Calculations on NbCo₂Zn (Fm3̄m) (+1.2% (001) biaxial strain) with GGA-PBEsol yield a density of states within about 0.2 eV of the Fermi level of 0.690 states/eV per atom, a mean Fermi velocity of 2.183 10⁵ m/s, a spin polarisation near the Fermi level of 45.25 %, a largest spin moment on one atom of 0.511 μB, an energy relative to the unstrained cell of 1.872 meV/atom and a mean in-plane stress, positive in tension of 1.692 GPa.

With SevenNet-l3i5 (machine-learned potential), we obtain for InGa₃N₃As (Cm) an elastic Debye temperature of 326.2 K.

With GGA-PBEsol, we obtain for Al₅InAs₆ (P3̄1m) (under uniaxial strain of -1% in the [11̄00] direction) (remark: without LO-TO splitting) a top optical phonon of 335 cm⁻¹.

Calculations on Os₂N (P6₃/mmc) with HSE yield a lowest optical phonon at the zone centre (negative if imaginary) of 32.14 cm⁻¹.

With DFT-LDA, we obtain for Ag₂HgPbS₂Te₂ (Fmm2) a density of states within about 0.2 eV of the Fermi level of 0.337 states/eV per atom.

Calculations on Ni₆Ge₂Si (P6̄2m) (biaxially strained by +2% in the (0001) plane, cell otherwise fixed) with DFT-LDA yield a density of states within about 0.2 eV of the Fermi level of 0.359 states/eV per atom.

Calculations on Cs2ZnCl5 (P4/mmm) with MS-B86bl yield a density of states within about 0.4 eV of the Fermi level of 1.497 states/eV per atom.

With GGA-PBEsol, we obtain for Ag₈Al (I4/mmm) (+3% (110) biaxial strain) a density of states within about 0.2 eV of the Fermi level of 0.281 states/eV per atom, an energy relative to the unstrained cell of 8.121 meV/atom and a mean in-plane stress, positive in tension of 1.697 GPa.

With GGA-PBEsol, we obtain for Rh2O3(II)-type In₂O₃ (-1.5% (010) biaxial strain) a lowest optical phonon at the zone centre (negative if imaginary) of 93.62 cm⁻¹.

With r²SCAN, we obtain for MnCo (Pmma) (+0.5% (001) biaxial strain) a lattice constant a of 3.911 Å, a lattice constant b of 2.425 Å, a lattice constant c of 4.274 Å, a density of 9.332 g/cm³, a mean distance to the nearest neighbour of 2.400 Å and a shortest distance from Co to its first shell of neighbours of 2.402 Å.

Calculations on NiCoS2 (R-3m) with GGA-PBEsol yield an elastic constant C12 of 72.62 GPa, an elastic constant C13 of 101.6 GPa, an elastic constant C33 of 410.5 GPa, an elastic constant C44 of 25.37 GPa, a largest spin moment on one atom of 0.531 μB and a Poisson's ratio (Hill average) of 0.363.

With r²SCAN, we obtain for NaRuO₃ (P2₁/m) an energy of formation of -1.33 eV per atom.

With HSE, we obtain for SrAl₂Te₂Se₂ (Pnc2) a theoretical band gap of 2.79 eV.

Calculations on AgCdSbO4 (I-4) with r²SCAN yield a mean electron mass of 0.27 electron masses.

Calculations on AuAlSe₂ (P4̄m2) with r²SCAN+rVV10 (remark: doubtful: the gap is so narrow that the bands may be inverted) yield a hole mass (harmonic mean over directions) of 0.141 m_e.

With r²SCAN, we obtain for Sr₂IrCuN₂ (Pmmm) a density of states within about 0.2 eV of the Fermi level of 0.256 states/eV per atom.

With DD-RSH-CAM, we obtain for Na2PbBr4 (Cmmm) a theoretical smallest direct gap of 5.464 eV.

With HSE, we obtain for Zn₂CuAs (Fm3̄m) a volume of 15.9 Å³ per atom.

Calculations on Ga₅PAs₄ (I4̄m2) (biaxially strained by +1.6% in the (001) plane, cell otherwise fixed) with DD-RSH-CAM yield a theoretical band gap of 1.23 eV. Experiment gives unstrained Ga5PAs4 (alloy, F-43m) a band gap of 1.62 eV (300 K).

With GGA-PBEsol, we obtain for BaCa3Se4 (P4/mmm) a volume of 28.2 Å³ per atom.

Calculations on Mg₂Zr₃In₃ (C222) with MACE-MPA-0 (machine-learned potential) yield a highest zone-centre vibration of the computed cell of 246.5 cm⁻¹.

With DFT-LDA, we obtain for K2GaBC2 (C2/m) (remark: doubtful: it includes the strain energy of another functional's geometry) an energy of mixing from KBC and KGaC in the P63/mmc structure of 103.3 meV/atom.

Calculations on CsCdAs (C2/m) (using the CsZnAs cell parameters) with HSE yield a theoretical band gap of 0.89 eV.

With r²SCAN+D3(BJ)-ATM, we obtain for CsSrCO₃F (P6̄m2) a static permittivity of 6.5.